Calculated properties

* Ba₂ZnGeO₅ (Pmm2): r2SCAN calculated VBM–CBM gap 0.00 eV
* intermetallic HfZrWMo₃ (R3m), +1.5% biaxial strain in the (0001) plane: optB86b-vdW calculated VBM–CBM gap 0.00 eV
* β-quartz germanium oxide, at 6 GPa: PBE calculated VBM–CBM gap 3.19 eV [lab value: GeO2 (rutile, P42/mnm) at ambient pressure: band gap = 4.68 eV]
* SbGaS2Te (Imm2), at 1 GPa: PBEsol (remark: doubtful: the gap is so narrow that the bands may be crossed or inverted) calculated VBM–CBM gap 0.03 eV
* Ni₄SiGe₃ (Pm), -2.25% biaxial strain in the (010) plane, other dimensions held: PBEsol calculated VBM–CBM gap 0.00 eV
* Sn₂Si₆C₅Ge₃ (P3m1): LDA calculated VBM–CBM gap 0.00 eV
* Sr₂ZrTiO₆ (strontium zirconium titanium oxide) (P4/mmm), at 3 GPa: WC calculated VBM–CBM gap 2.28 eV
* CdHgSeTe (P3m1), -1% biaxial strain in the (0001) plane: HSEsol calculated VBM–CBM gap 0.00 eV
* LiScTe4 (P21/c): HSE06 calculated VBM–CBM gap 0.63 eV
* tetragonal perovskite potassium niobium oxide, -2.25% uniaxial strain along [110], other dimensions held: HSE06 calculated VBM–CBM gap 2.97 eV
* β-indium(II) selenide (P6₃/mmc): HSEsol calculated VBM–CBM gap 1.01 eV [lab value: band gap = 1.34 eV (12 K, photoluminescence)]
* TeSe₅ (P1), -3% uniaxial strain along [001], other dimensions held: PBE calculated VBM–CBM gap 0.41 eV
* SiGe (R3): optB88-vdW calculated VBM–CBM gap 0.00 eV [lab value: Si0.5Ge0.5 (alloy, amorphous): optical gap = 1.43 eV (film, hydrogenated a-Si,Ge:H, about 50 at.% Ge, magnetron sputtered, Tauc plot)]
* rutile titania, -0.75% biaxial strain in the (001) plane: GFN1-xTB (tight binding) calculated VBM–CBM gap 1.47 eV [lab value: unstrained TiO2 (rutile, P42/mnm): band gap = 3.1 eV (nominal reported gap)]
* LuAgPF (R3m): revPBE+D3(BJ) calculated VBM–CBM gap 0.48 eV
* LaLuO3 (P3m1): WC calculated VBM–CBM gap 4.03 eV [lab value: LaLuO3 (Pnma): optical gap = 5.6 eV (at an unstated temperature, on a single crystal)]
* KHfAsCl₂ (P6̄m2): r²SCANh calculated VBM–CBM gap 1.29 eV
* antifluorite dirubidium telluride (Fm3̄m): PBE calculated VBM–CBM gap 1.89 eV [lab value: Rb2Te (phase not stated): band gap = 3.3 eV]
* In2Te5 (I4/m): GW (G₀W₀@PBE) (remark: doubtful: the k-points may have missed a band edge, or a crossing of bands) calculated VBM–CBM gap 1.22 eV
* intermetallic Ag₃Cu₃Sn₂ (Amm2), +1.6% biaxial strain in the (001) plane, other dimensions held: PBEsol calculated VBM–CBM gap 0.00 eV
* Ba₃AsSb (Pm3̄m): vdW-DF-C09 calculated VBM–CBM gap 0.24 eV
* SnGeS₂Se₂, freestanding sheet: LDA calculated VBM–CBM gap 0.18 eV
* iron palladium (Pm3̄m): r2SCAN (remark: not the ground state) calculated VBM–CBM gap 0.00 eV
* hexagonal lanthanum oxysulphide, +2.4% uniaxial strain along [0001], other dimensions held: PBEsol calculated VBM–CBM gap 2.87 eV